Computed values

Within PET-OMat-S (machine-learned potential), rock-salt InP (Fm-3m) (-2.25% uniaxial strain along [111]) (remark: without LO-TO splitting) is found to have a top zone-centre optical mode of 142 cm-1. In experiments on unstrained InP (zinc blende (B3), F-43m), the highest zone-centre phonon is 306.9 cm⁻¹ (confocal micro-Raman). PtPd3Mn4 (I4/mmm) was studied in PBEsol, where its net magnetic moment μ equals 0.00 μB per atom. SnCoMn$_2$ (F$\bar{4}$3m) ((111) in-plane biaxial strain of +2%) was studied in PBEsol (remark: doubtful; without LO-TO splitting), where its top zone-centre optical mode equals 247 cm-1. Within evGW@r²SCAN, ZnCd4SSe4 (Imm2) (+1.5% shear strain between [100] and [010]) is found to have a theoretical lowest direct bandgap of 1.726 eV. Within r2SCAN, AlGa$_2$B$_2$P$_5$ (R3m) is found to have a ρ of 3.390 g/cm^3, a ⟨d$_{NN}$⟩ of 2.139 Å, a unit-cell parameter a of 3.604 Å, a lattice parameter c of 44.80 Å and an avg. 1NN shell distance (P site) of 2.213 Å. Within r2SCAN, Y2Cu6B (Fm-3m) is found to have a volume of 14.8 Å³/atom. Ga$_4$Se$_2$Te$_3$S (P1) was studied in BEEF-vdW, where its theoretical band gap E$_g$ equals 0.69 eV. delta-Al3Ni2 (P-3m1) (-1% uniaxial strain along [11-20]) was studied in optB88-vdW, where its density of electronic states g(E) within roughly 0.2 eV on either side of the Fermi level equals 0.258 states/eV per atom.